Computed values

Calculations on NaMgScI6 [P312] with AM05 (remark: doubtful) yield a hole conductivity effective mass (directional harmonic mean) of 1.067 m_e.
Calculations on In₅MnLa [P4/mmm, no. 123] (+0.5% equibiaxial strain in (100)) with rMS-RPBEl yield a net magnetization of 0.44 μB per atom.
Calculations on Ta4Mo3 [C2/m] (-0.5% biaxial strain in the (001) plane) with EAM (force field) yield a strain energy E_s of 0.829 meV per atom and an average in-plane normal stress (+ tensile, − compressive) of -1.577 GPa.
With r2SCAN meta-GGA, we obtain for Sn₄CdSe₅ [I4/mmm, no. 139] a D(E) averaged from about 0.2 eV below to about 0.2 eV above E_F of 0.033 states/eV per atom.
With HSE06 hybrid DFT, we obtain for La4CoAg2 [C2/m] (at 6 GPa) an atomic volume of 24.6 Å³/atom.
Calculations on FeY₂C₂ [C2/m, no. 12] (without spin polarization) with TM yield a D(E) averaged from about 0.2 eV below to about 0.2 eV above E_F of 0.862 states/eV per atom.
Calculations on SbCl5 [P63/mmc] (at 0.5 GPa) with r2SCAN+D4 yield an electron effective mass of 0.42 m_e.
With r2SCAN meta-GGA, we obtain for AlIn₄N₃As₂ [Cm, no. 8] (ε_[010] = -1%, uniaxial) a theoretical energy gap of 0.00 eV.
With B3LYP, we obtain for Ga2Al2PSb3 [P1] (P1 order with 50% unlike pairs) (remark: doubtful: it includes the strain energy of another functional's geometry) an energy relative to the ordered C2 structure of -0.001 meV per atom.
With RPA@r2SCAN, we obtain for SnPtTi [P6₃/mmc, no. 194] a ΔE_f of -0.70 eV per atom.
Calculations on Ni8Zn5HgGe2 [Cmmm] (+2.4% biaxial strain in the (001) plane) with SevenNet-0 (machine-learned potential) yield a strain energy E_s of 5.944 meV per atom and an average in-plane normal stress (+ tensile, − compressive) of 3.247 GPa.
Calculations on Pt₂CoTi₃Si₃ [P3m1, no. 156] with DFT (PBEsol) yield a D(E) averaged from about 0.2 eV below to about 0.2 eV above E_F of 0.541 states/eV per atom.
With PET-OMat-S (machine-learned potential), we obtain for Au₂Lu [P6/mmm, no. 191] a ΔE_f of -0.75 eV per atom.
Calculations on InMn₃Zr₂ [R3̄m, no. 166] (at p = 5 GPa) with optB88-vdW yield a theoretical energy gap of 0.00 eV.
With SevenNet-l3i5 (machine-learned potential), we obtain for CoLaGe [P4/nmm, no. 129] (-0.75% equibiaxial strain in (001)) an atomic volume of 20.7 Å³/atom. Measurements on unstrained CoLaGe (P4/nmm) find a volume of 20.60 Å³/atom (diffraction).
With PET-OMat-S (machine-learned potential), we obtain for Co₂Cr₄CAs [P3̄m1, no. 164] (in the unit cell of Cr₄Zn₂CAs) a polycrystalline shear modulus in the Voigt-Reuss-Hill approximation of 30.64 GPa, a Young's modulus E in the Hill approximation of 84.36 GPa, a second-order elastic constant C11 of 160.8 GPa, a second-order elastic constant C12 of 110.5 GPa, a second-order elastic constant C13 of 60.81 GPa and a second-order elastic constant C33 of 241.9 GPa.
With PBEsol+D3(BJ), we obtain for H₄SnNBr₃ [R3, no. 146] (remark: doubtful: it relaxed to a cell whose proportions differ from the given one's by over 8%) an atomic volume of 19.9 Å³/atom.
Calculations on TaCo4Cu [F-43m] (+1.5% biaxial strain in the (001) plane) with PET-OMat-S (machine-learned potential) yield a strain energy E_s of 4.333 meV per atom and an average in-plane normal stress (+ tensile, − compressive) of 3.784 GPa.
Calculations on SiSe2 [P21/c] (-1% uniaxial strain along [010]) with HSE06 hybrid DFT yield a cell length a of 7.898 Å, a lattice parameter b of 7.923 Å, a c lattice constant of 15.89 Å, a D_calc of 3.807 g/cm3, an average nearest-neighbor distance ⟨d_NN⟩ of 2.282 Å and a smallest first-neighbour distance of selenium of 2.276 Å. When unstrained SiSe2 (phase not stated) is measured, the density is 3.665 g/cm³.
With DFT (PBEsol), we obtain for Ni₃W [P6₃/mmc, no. 194] (+2.4% equibiaxial strain in (112̄0)) an atomic volume of 11.9 Å³/atom.
With M06-SX, we obtain for Mo₂ZrSi₃C₆ [P3m1, no. 156] a D(E) averaged from about 0.4 eV below to about 0.4 eV above E_F of 0.201 states/eV per atom.
Calculations on GeSn3S7Se [R3m] with MACE-MPA-0 (machine-learned potential) yield an atomic volume of 23.3 Å³/atom.
With r2SCAN meta-GGA, we obtain for Mn2PdNiSb2 [R3m] (-1% biaxial strain in the (0001) plane) a theoretical energy gap of 0.00 eV.
With MACE-MPA-0 (machine-learned potential), we obtain for Mn2In3 [P4/m] (on the lattice of Ti2In3) a second-order elastic constant C44 of 16.51 GPa, an isotropic Poisson ratio (VRH) of 0.354, a longitudinal sound speed in the polycrystalline material of 3.172 km/s, a polycrystalline shear wave velocity of 1.507 km/s and a θ_D from the mean sound velocity of 186.2 K.
Calculations on Ti3HfC4 [Cmmm] with MACE-MPA-0 (machine-learned potential) yield a polycrystalline shear modulus in the Voigt-Reuss-Hill approximation of 191.1 GPa, a Young's modulus E in the Hill approximation of 457.4 GPa, an isotropic Poisson ratio (VRH) of 0.197, a longitudinal sound speed in the polycrystalline material of 8.454 km/s, a polycrystalline shear wave velocity of 5.194 km/s and a θ_D from the mean sound velocity of 771.0 K.
With DFT (PBEsol), we obtain for Zr₂Al₂BaO₈ [P3̄, no. 147] a theoretical minimum vertical band gap of 4.507 eV.
Calculations on hcp Sn with AM05 yield a bulk modulus K of 55 GPa. As measured, Sn (I41/amd) has a bulk modulus of 58.2 GPa (cast).
Calculations on Ti2Au2Al3Ga [Fmmm] with PET-MAD-S 1.6 (machine-learned potential) yield a ΔE_f of -0.51 eV per atom.
With HSE06 hybrid DFT, we obtain for Fe₄O₅ [Cmcm, no. 63] (remark: not the ground state; doubtful: the result may owe much to the strain of another method's geometry) a net magnetization of 1.56 μB per atom.
With DFT-LDA, we obtain for Sn₂V₃TiGe₂ [P3m1, no. 156] an atomic volume of 16.8 Å³/atom.
With HSE06 hybrid DFT, we obtain for AlCu₂Ba [R3̄m, no. 166] an atomic volume of 23.6 Å³/atom.
With HSE06 hybrid DFT, we obtain for Au₇Ge [Fm3̄m, no. 225] a ΔE_f of 0.07 eV per atom.